Simulation summary

Formula, Symmetry, System, Method, Remark, Result, observed
Ge2 O7 Y2, #12, +1% biaxial strain in the (001) plane, GGA-PBEsol, -, calculated band gap 4.0 eV, -
rhombohedral BaTiO3, -, -0.8% biaxial strain in the (11-20) plane, r²SCAN, -, softest optical mode frequency at q = 0 (negative if unstable) 169.9 cm^-1; average ε∞ 5.357; static refractive index n(0) averaged over directions 2.315, "unstrained BaTiO3 (P4mm): refractive index 2.4 (average index); unstrained BaTiO3 (tetragonal perovskite, P4mm): electronic permittivity 5.3 (single crystal, ellipsometry)"
Al1 Au2 Ca1, #194, -, PET-OMat-S (machine-learned potential), -, Voigt–Reuss–Hill shear modulus 31.04 GPa; Young's modulus (Voigt–Reuss–Hill average) 78.26 GPa; C11 130.8 GPa; C12 60.58 GPa; C13 33.53 GPa; C33 49.19 GPa, -
Hg1 Pb3 S3 Te1, #25, -, SevenNet-0 (machine-learned potential), -, softest optical mode frequency at q = 0 (negative if unstable) -29.63 cm^-1, -
LaMgAg2In2, P-3m1, on the lattice of SrMgAg2In2, HSE, -, calculated band gap 0.0 eV, -
Ir1 Sn1 Ta1, #216, -, GGA-PBEsol, -, formation energy -0.5 eV atom⁻¹, -
Al3 Bi2 Ga2 P3, #44, -, HSE, -, calculated band gap 0.9 eV, -
GeSi2, P-3m1, -0.5% biaxial strain in the (0001) plane, r²SCAN, -, strain energy per atom 0.763 meV atom⁻¹; average in-plane stress (tensile positive) -1.113 GPa, -
Cs1 Mg1 N3 O6, #146, -, r2SCAN+D4, -, static dielectric constant 6, -
Cl6 Cs1 Sn1 Y1, #149, -1.5% biaxial strain in the (0001) plane, GGA-PBEsol, -, average ε∞ 2.929; static refractive index n(0) averaged over directions 1.712; double refraction (ne − no) -0.169, -
In1 La1 Te2, #38, -, DFT-LDA, -, "Voigt–Reuss–Hill shear modulus 33.18 GPa; Young's modulus (Voigt–Reuss–Hill average) 83.61 GPa; Poisson's ratio νH in the Hill approximation 0.260; speed of sound (longitudinal, polycrystalline) 3.763 km s⁻¹; vt (polycrystal) 2.144 km s⁻¹; Debye temperature derived from elastic moduli 230.2 K", -
F6 Ga2 Mo1 Na1, #225, -, HSE, -, calculated band gap 2.3 eV, -
Cu1 Ge2 La2 Pd1, #187, -, HSE, -, density of states within about 0.2 eV of the Fermi energy 0.351 states/eV per atom, -
Ag1 Bi1 In2 Ni1 Sb1, #5, at 2 GPa, GGA-PBEsol, -, calculated band gap 0.0 eV, -
B2 ScAl, #221, -, PET-OMAD-S (machine-learned potential), -, bulk elastic modulus 74 GPa, -
Ca2 Cu1 N1 Rh1, #123, -, PET-OMat-S (machine-learned potential), without LO-TO splitting, highest optical phonon frequency at Γ 782 cm^-1, -
Ge1 Ni3 Pd3 Si2, #174, -, SevenNet-0 (machine-learned potential), without LO-TO splitting, highest optical phonon frequency at Γ 325 cm^-1, -
Zr4S2Se5Te, P3m1, -, rVV10, -, formation energy -1.3 eV atom⁻¹, -
Ag1 Mg1 O6 Se2, #12, +1.2% uniaxial strain along [100], GGA-PBEsol, -, calculated band gap 0.0 eV, -
Ag2ScPd2, C2/m, -, DFT-LDA, -, density of states within about 0.2 eV of the Fermi energy 0.511 states/eV per atom, -
ScAu2Cd, Fm-3m, -, r2SCAN+SOC, -, density of states within about 0.2 eV of the Fermi energy 0.466 states/eV per atom, -
CaRhNiSi2, I-4m2, +2.4% uniaxial strain along [110], SevenNet-l3i5 (machine-learned potential), -, softest optical mode frequency at q = 0 (negative if unstable) 123.5 cm^-1, -
Mg3TaN3, Cmcm, +2% biaxial strain in the (100) plane, r²SCAN, -, strain energy per atom 3.476 meV atom⁻¹; average in-plane stress (tensile positive) 1.855 GPa, -
As1 La1 Pt1, #109, -1.5% biaxial strain in the (110) plane, r²SCAN, -, volume 22 Å³/atom, -